monoclinic SnSrCs2GeSe4 (#8); r2SCAN; lattice constant a 18.11 Å; lattice constant b 4.188 Å; lattice constant c 9.110 Å; density 4.656 g/cm³; mean distance to the nearest neighbour 2.878 Å; β of the conventional cell 117.3 °
awaruite (FeNi3); EAM (force field); shear modulus (Hill average) 69.89 GPa; Young's modulus (Hill average) 182.9 GPa; elastic constant C11 202.1 GPa; elastic constant C12 137.8 GPa; elastic constant C44 116.8 GPa; Poisson's ratio (Hill average) 0.308; vs measured: C11 250.8 GPa (rectangular parallelepiped resonance), C12 148 GPa (298 K), C44 124 GPa (298 K)
C49 ZrSi2, uniaxially strained by +2.25% along [100]; r2SCAN (remark: doubtful: the k-mesh, or the interpolation on it, may be too coarse); density of states within about 0.2 eV of the Fermi level 0.252 states/eV per atom
orthorhombic AgLaCaS2Se (#63); PBEsol; energy of formation -1.57 eV/atom
tetragonal CuPdTi4 (#123), fixed Zr4PdCu cell; EAM (force field); elastic constant C11 81.67 GPa; elastic constant C12 62.23 GPa; elastic constant C13 66.97 GPa; elastic constant C33 57.68 GPa; elastic constant C44 32.43 GPa
orthorhombic Zn3Co2Mn (#65), (001) biaxial strain, ε = -0.5%; PBEsol; volume 12.0 Å³/atom
tetragonal Pd6ZrLa (#123); MACE-MPA-0 (machine-learned potential); bulk modulus 149 GPa
tetragonal ordered Cs0.5K0.5GaPb (#99); PET-MAD-S 1.6 (machine-learned potential) (remark: doubtful: it relaxed to a cell whose proportions differ from the given one's by over 8%); shear modulus (Hill average) 8.73 GPa; Young's modulus (Hill average) 22.74 GPa; elastic constant C11 35.92 GPa; elastic constant C12 14.14 GPa; elastic constant C13 12.01 GPa; elastic constant C33 26.77 GPa
hexagonal CoPt2TiGe2 (#187); r2SCAN; density of states within about 0.2 eV of the Fermi level 0.599 states/eV per atom; spin polarisation near the Fermi level -9.78 %; largest spin moment on one atom 1.670 μB
tetragonal Ga7Pt2Sc (#139), (110) biaxial strain, ε = -1.2%; r2SCAN; volume 17.1 Å³/atom
TaVGe (Imma); MS0; density of states within about 0.2 eV of the Fermi level 0.614 states/eV per atom
monoclinic ordered Hf0.25Zr0.25Ti0.5O2 (#8); r2SCAN+rVV10 (remark: doubtful: it includes the strain energy of another functional's geometry); energy of formation -3.60 eV/atom
B2 W0.5Mo0.5, (001) biaxial strain, ε = +2%; r2SCAN; lowest optical phonon at the zone centre (negative if imaginary) 173.5 cm⁻¹
InAlPAs (Pmn21); r2SCAN (remark: without LO-TO splitting); top optical phonon 421 cm-1
ZrAgGe2 (P4/nmm); PET-MAD-S 1.6 (machine-learned potential); lowest optical phonon at the zone centre (negative if imaginary) 52.96 cm⁻¹
cubic CaRbH3 (#221), (001) biaxial strain, ε = +0.8%; AK13 (remark: doubtful); hole mass (harmonic mean over directions) 2.347 m_e
orthorhombic ordered Hf0.5Zr0.5Ta0.5Nb0.5Sn (#40); mBEEF; density of states within about 0.4 eV of the Fermi level 0.565 states/eV per atom
rhombohedral Sc2CS (#166); LAK (remark: doubtful: it includes the strain energy of another functional's geometry); energy of formation -1.51 eV/atom
tetragonal Pd12Mn3Nb (#123); SevenNet-0 (machine-learned potential); bulk modulus 122 GPa
Ba2CrNbO6 (Fm-3m); PBEsol (remark: not the ground state); mean electron mass 0.56 m_e
tetragonal Fe3V (#139); AM05+SOC (remark: doubtful); net moment 1.40 μB/atom
monoclinic C3H5AuFN (#11); TASK; mean electron mass 2.99 m_e
Zr2Al2C3 (C2/m); LDA; density of states within about 0.2 eV of the Fermi level 0.331 states/eV per atom
Ta4Pd (I4/m), at 5 GPa; BEEF-vdW; density of states within about 0.2 eV of the Fermi level 0.905 states/eV per atom
Fe4STe3 (P4mm); TPSS (remark: doubtful: it includes the strain energy of another functional's geometry); energy of formation -0.07 eV/atom
TaPd6Sb (P4/mmm); WC; density of states within about 0.2 eV of the Fermi level 0.585 states/eV per atom
rhombohedral Y3O2 (#166); PBEsol (remark: doubtful: the average over energy may be far from the value at the Fermi level itself, and can even change the other way); density of states within about 0.2 eV of the Fermi level 0.855 states/eV per atom
monoclinic ordered LaZnAl0.75In0.25 (#6); r2SCAN; calculated band gap 0.00 eV
triclinic ordered Mg0.4Cd0.4Zn0.2S (#1), P1 configuration, 50% heteroatomic pairs; r2SCAN; energy of formation -1.17 eV/atom
hexagonal Bi3Au2 (#194); r2SCAN; bulk modulus 76 GPa
monoclinic CdAgKS2 (#13); HSE06; volume 27.5 Å³/atom
In3PAsSb (Pm), +2% biaxial strain in the (001) plane, other dimensions held; PET-OMAD-S (machine-learned potential); energy relative to the unstrained cell 8.479 meV/atom; mean in-plane stress, positive in tension 2.217 GPa